DFT results

Task: estimate the PBEsol result for MnPtGa (P63/mmc) (+1% uniaxial strain along [1-100]).
Answer: volume 14.2 Å³ per atom
In the lab, unstrained MnPtGa (P63/mmc) shows a volume of 15.08 Å³/atom (diffraction).

Q: What does PBE give for B2 nickel monoaluminide (Pm3̄m)?
A: The volume is 12.1 Å³ per atom.
When it is measured, the volume is 11.96 Å³/atom (diffraction).

Task: estimate the PBE result for AgNdO₂ (I4₁/amd).
Answer: volume 16.0 Å³ per atom

Q: What does PBEsol give for Fe₂AsSb (Amm2) (biaxial ε_∥ = +1%, (001) plane)?
A: The volume is 15.1 Å³ per atom.

Q: What does MACE-MPA-0 (machine-learned potential) give for ZnSnPAs (I2₁2₁2₁) (biaxial ε_∥ = -1%, (001) plane)?
A: The volume is 24.5 Å³ per atom.

Q: What does GFN1-xTB (tight binding) give for GeSi₄ (R3̄m)?
A: The volume is 22.4 Å³ per atom.

Q: What does PBE give for Fe₅B₂Si (I4/mcm) (-0.75% uniaxial strain parallel to [001])?
A: The volume is 9.8 Å³ per atom.

Task: estimate the PBEsol result for ScAl₃O₆ (Cm).
Answer: volume 10.3 Å³ per atom

Q: What does LDA give for Y₆ScInN₈ (C2/m)?
A: The volume is 13.4 Å³ per atom.

Q: What does SevenNet-0 (machine-learned potential) give for ZrNbMn (Imma) (+0.8% uniaxial strain parallel to [001]) (remark: doubtful: it relaxed to a cell whose proportions differ from the given one's by over 8%)?
A: The volume is 17.3 Å³ per atom.

Q: What does PBE give for Ta7NbC8 (C2/m)?
A: The volume is 11.2 Å³ per atom.

Q: What does MACE-MPA-0 (machine-learned potential) give for Zn₅S₃Se₂ (Cm)?
A: The volume is 21.6 Å³ per atom.

Task: estimate the PBE result for LiInSeTe (I2₁2₁2₁) (biaxial ε_∥ = +1.5%, (001) plane).
Answer: volume 30.7 Å³ per atom

Q: What does PBEsol give for nickel ferrite (NiFe₂O₄) (Fd3̄m) (external pressure of 5 GPa)?
A: The volume is 9.1 Å³ per atom.

Task: estimate the PBE+D3(BJ) result for TaMoSe₃Te (P3m1).
Answer: volume 21.5 Å³ per atom

Task: estimate the MS2 result for CsCl-type ZrRu (external pressure of 20 GPa).
Answer: volume 15.7 Å³ per atom
In experiments on ZrRu (Pm-3m) at ambient pressure, the volume is 17.16 Å³/atom (diffraction).

Task: estimate the PBE+D3 result for Sb₂Se₂Te (R3m).
Answer: volume 28.8 Å³ per atom
Measurements on Sb2Se2Te (R3m) find a volume of 28.79 Å³/atom (diffraction).

Q: What does SevenNet-l3i5 (machine-learned potential) give for tantalum pentoxide (Ta₂O₅) (Pbam)?
A: The volume is 18.1 Å³ per atom.
When Ta2O5 (Pmmm) is measured, the volume is 12.73 Å³/atom (diffraction).

Q: What does LDA give for willemite-II silicon nitride (+1% uniaxial strain parallel to [111])?
A: The volume is 9.5 Å³ per atom.
Experimentally, unstrained Si3N4 (P63/m) has a volume of 10.39 Å³/atom (150 K, diffraction).

Task: estimate the PBEsol result for CaWO₃ (Pm3̄m) (external pressure of 4 GPa).
Answer: volume 12.0 Å³ per atom

Task: estimate the PBEsol result for CrTiNbN₃ (P3̄m1) (+2.4% uniaxial strain parallel to [0001]).
Answer: volume 9.5 Å³ per atom

Q: What does r2SCAN give for SnGe₅Si₂ (P3m1) (ordered P3m1 structure with 20% unlike-atom pairs)?
A: The volume is 23.4 Å³ per atom.

Q: What does SevenNet-l3i5 (machine-learned potential) give for Ti3NbC4 (P-43m) (-1% uniaxial strain along [110])?
A: The volume is 13.5 Å³ per atom.

Task: estimate the CHGNet 0.3.0 (machine-learned potential) result for MnAu2 (I4/mmm).
Answer: volume 17.1 Å³ per atom

Task: estimate the PBE+D3(BJ) result for Al₂PAs (R3m) (biaxial ε_∥ = -3.6%, (112̄0) plane).
Answer: volume 20.5 Å³ per atom

Q: What does PBEsol give for SnSiO₄ (Pc) (biaxial ε_∥ = -1%, (001) plane)?
A: The volume is 14.9 Å³ per atom.

Q: What does PBE give for LaCoCu₁₂ (Fm3̄c)?
A: The volume is 13.9 Å³ per atom.

Q: What does rVV10 give for AlBNSb (P6̄m2)?
A: The volume is 20.5 Å³ per atom.

Q: What does PBE+U give for K₂Ni₃SnF₁₂ (R3̄m)?
A: The volume is 16.3 Å³ per atom.

Task: estimate the PET-OMAD-S (machine-learned potential) result for Pt3PdSi4 (Pm) (+0.75% uniaxial strain along [100]).
Answer: volume 14.8 Å³ per atom

Q: What does PET-OMat-S (machine-learned potential) give for Ga₃AlAs₄ (P1) (ordered Cm structure with 42% unlike-atom pairs)?
A: The volume is 23.7 Å³ per atom.

Q: What does PBEsol give for BiSc₂InN₄ (P4/mmm) (biaxial ε_∥ = -1%, (001) plane)?
A: The volume is 12.7 Å³ per atom.